DFT results

crystal; space group; case; theory; remark; result; experiment
TaPbSe2; P-6m2; +4.5% shear strain between [0001] and [1-100]; PBE; -; "density of states within about 0.2 eV of the Fermi energy 0.445 states/eV per atom; average Fermi velocity 4.901 10⁵ m/s; energy relative to the unstrained structure 1.098 meV/atom; shear stress component 0.310 GPa"; -
ordered Hf0.5Zr0.5O2; Pc, no. 7; -; r²SCAN; -; average nearest-neighbor distance at the 6-coordinate Zr site 2.147 Å; -
Ga2AsSb; P3m1; +2% biaxial strain in the (0001) plane; PBE; -; volume 27.8 Å³/atom; -
GaP; P63mc; on the lattice of InP; PET-OMat-S (machine-learned potential); without LO-TO splitting; highest optical phonon frequency at Γ 264 cm-1; unstrained GaP (zinc blende, F-43m): highest zone-centre phonon = 367 cm⁻¹ (Raman spectroscopy)
B1 lead(II) sulfide; -; -; PET-MAD-S 1.6 (machine-learned potential); -; volume 26.8 Å³/atom; volume = 26.15 Å³/atom (diffraction)
In6CrO12; R-3, no. 148; -; PET-OMAD-S (machine-learned potential); -; lowest zone-centre optic mode frequency (negative when imaginary) -167.8 cm-1; -
ReRu3; P6_3/mmc, no. 194; +2.25% biaxial strain in the (10-10) plane, other dimensions held; revPBE; -; density of states within about 0.2 eV of the Fermi energy 0.744 states/eV per atom; -
cuprous chromite (CuCrO2); C2/m, no. 12; at 20 GPa; HSE03; -; computed energy gap 2.84 eV; CuCrO2 (R-3m) at ambient pressure: band gap = 3.2 eV
ThMn12-type Be12Ti; -; +2.25% biaxial strain in the (100) plane, other dimensions held; PBE; -; "density of states within about 0.4 eV of the Fermi energy 0.229 states/eV per atom; ⟨σ∥⟩ (tension positive) 7.200 GPa"; -
Sr2AuGaO4; P4/mmm, no. 123; -; SevenNet-0 (machine-learned potential); -; c44 32.59 GPa; -
Ti2HfCN2; P3m1; +2.4% biaxial strain in the (0001) plane; RPBE; -; "density of states within about 0.2 eV of the Fermi energy 0.365 states/eV per atom; energy relative to the unstrained structure 18.61 meV/atom; ⟨σ∥⟩ (tension positive) 11.28 GPa"; -
ordered In0.4Ga0.4Al0.2P; R3m, no. 160; -3.6% biaxial strain in the (0001) plane; PBEsol; -; conduction-band effective mass 0.35 m0; -
Ag5NiSn2; Pmm2, no. 25; -1% uniaxial strain along [100]; PBEsol; -; density of states within about 0.2 eV of the Fermi energy 0.324 states/eV per atom; -
ilmenite TiFeO3; R-3, no. 148; -; PBEsol; -; "density of states within about 0.2 eV of the Fermi energy 0.386 states/eV per atom; spin polarization P close to the Fermi level -100 %; largest atomic spin magnetic moment 3.350 Bohr magnetons"; ordered moment = 4 μB (for Fe, approximate, neutron diffraction)
hexagonal zinc telluride; P6_3mc, no. 186; -2% uniaxial strain along [0001]; bond-order (force field); without LO-TO splitting; highest optical phonon frequency at Γ 244 cm-1; unstrained ZnTe (F-43m): highest zone-centre phonon = 176.8 cm⁻¹ (inelastic neutron scattering at room temperature)
sphalerite zinc(II) selenide; -; -; Stillinger-Weber (force field); -; volume 22.8 Å³/atom; volume = 22.76 Å³/atom (diffraction)
SrNaIn2; Fm-3m, no. 225; -; PBE; -; lowest zone-centre optic mode frequency (negative when imaginary) 54.98 cm-1; -
rhombohedral germanium monoselenide; -; -; PBEsol; without LO-TO splitting; highest optical phonon frequency at Γ 126 cm-1; GeSe (gamma, hexagonal layered, P63mc): highest zone-centre phonon = 269 cm⁻¹ (Raman spectroscopy)
FeCoNi; I4mm; +2% biaxial strain in the (100) plane, other dimensions held; r²SCAN; -; net spin moment 1.81 μB per atom; unstrained Fe0.333Co0.333Ni0.333 (alloy, Fm-3m): saturation moment per atom = 1.702 μB (5 K, SQUID magnetometry)
Hg3Co3B4O12; R3, no. 146; -; PBE+U; -; "unit-cell parameter a 8.588 Å; c-axis length 13.20 Å"; -
rubidium aluminate (RbAlO2); Fd-3m, no. 227; -; PBE; -; "unit-cell parameter a 8.115 Å; density 3.591 g/cc; average nearest-neighbor distance 2.159 Å"; a = 7.91 Å (diffraction)
Sn3S5Se; P3m1, no. 156; +2% uniaxial strain along [11-20]; PBE+D3(BJ); -; "unit-cell parameter a 3.702 Å; c-axis length 17.38 Å; density 4.737 g/cc; average nearest-neighbor distance 2.591 Å; min. Se–1NN distance 2.681 Å; maximum distance from Se to its first-shell neighbors 2.702 Å"; -
TaTi2VO8; Pmmm, no. 47; on the lattice of TaTi2NbO8; r²SCAN; -; "average nearest-neighbor distance 1.990 Å; average nearest-neighbor distance at the 6-coordinate V site 2.043 Å"; -
HfWN2; P-6; -; SevenNet-l3i5 (machine-learned potential); -; volume 11.8 Å³/atom; -
BaPbSn2O6; P4/mmm; -; PBEsol; -; volume 13.8 Å³/atom; -
BaTiO3; Amm2; +0.5% biaxial strain in the (001) plane; PBE; -; "lowest zone-centre optic mode frequency (negative when imaginary) -108.6 cm-1; mean clamped-ion dielectric constant 5.546; polarization-averaged long-wavelength refractive index 2.355"; "unstrained BaTiO3 (P4mm): electronic permittivity = 5.8 (square of refractive index); unstrained BaTiO3 (orthorhombic, Amm2): refractive index = 2.395 (at 589 nm, least principal value)"
rock-salt ScN; Fm-3m; +4.5% biaxial strain in the (001) plane, other dimensions held; PBE; -; lowest zone-centre optic mode frequency (negative when imaginary) 135.6 cm-1; -
ordered TlCl0.5I0.5; P4/mmm, no. 123; -; r²SCAN; -; conduction-band effective mass 0.39 m0; -
cuprite copper(I) oxide; -; -; PBE+U; -; volume 14.0 Å³/atom; volume = 12.96 Å³/atom (diffraction)
HfGeSiN4; Pm, no. 6; -; PBEsol; doubtful; harmonic average of the effective mass of holes over crystal directions 1.552 m0; -
ordered Si0.1Ge0.9; Imm2, no. 44; -1.5% biaxial strain in the (100) plane; PBEsol; -; "unit-cell parameter a 4.041 Å; lattice parameter b 19.71 Å; c-axis length 5.564 Å; density 5.110 g/cc; average nearest-neighbor distance 2.416 Å; min. Si–1NN distance 2.384 Å"; -
aluminium phosphate (AlPO4); I-4, no. 82; -0.75% biaxial strain in the (001) plane; LDA; -; lowest zone-centre optic mode frequency (negative when imaginary) 140.2 cm-1; -